DFT results

Formula; Symmetry; System; Method; Theoretical band gap [eV]; expt.
YInN2; Cm; +1.2% biaxial strain in the (010) plane; GGA-PBEsol; 1.08; -
PbIn₂O₄; Ama2; -; HSE06@PBE; 3.62; -
Cd₃HgS₃Se; P3m1; -; HSE06@PBE; 0.90; -
Mn3GeO4; Cm; +1% uniaxial strain along [010]; rev-vdW-DF2; 0.00; -
Hf₃ZrO₈; Amm2; -; HSE06@PBE; 6.38; -
In2Mn2N3Cl3; P-6m2; on the lattice of Y2Mn2N3Cl3; r²SCAN; 0.00; -
AuAg₂In; Fm-3m; at 3 gigapascals; GGA-PBE; 0.00; -
parkerite-type Pd₃Bi₂Se₂; -; ε_biax = +2% in the (100) plane; LDA; 0.00; unstrained Pd3Bi2Se2 (C2/m): band gap = 0 eV (a metal, no gap)
Mg₄CdZnAs₄; Pm; -1.5% equibiaxial strain in (100), other strain components zero; HSE06@PBE; 1.02; -
Ga₃AlP₃Sb; P3m1; ε_biax = -3% in the (10-10) plane; LDA; 0.00; -
Hf₅NbC₆; C2/m; ε_biax = +1% in the (001) plane; GGA-PBEsol; 0.00; -
CoFe; Cmmm; +1.5% uniaxial strain along [100]; GGA-PBEsol; 0.00; unstrained CoFe (phase not stated): band gap = 0 eV (metallic, no gap)